How well do first-principles methods describe KYbO2 (R-3m)?

Net moment: calculated: r²SCAN 0.25 μB/atom | lab: 0.3675 μB (saturation moment per atom, powder, 0.54 K, pulsed-field magnetization)
Lattice constant a: calculated: HSE06 3.372 Å | lab: 3.397 Å (10 K, synchrotron powder X-ray diffraction); 3.39 Å (α-NaFeO2 type); 3.4 Å (tabulated as the in-plane octahedron edge)
Density: calculated: HSE06 6.656 g/cm³; r²SCAN 6.59 g/cm³ | lab: 6.61 g/cm³ (α-NaFeO2 type, X-ray density); 6.54 g/cm³ (α-NaFeO2 type, powder, directly measured, not X-ray density)
Lattice constant c: calculated: HSE06 18.55 Å | lab: 18.4 Å (α-NaFeO2 type)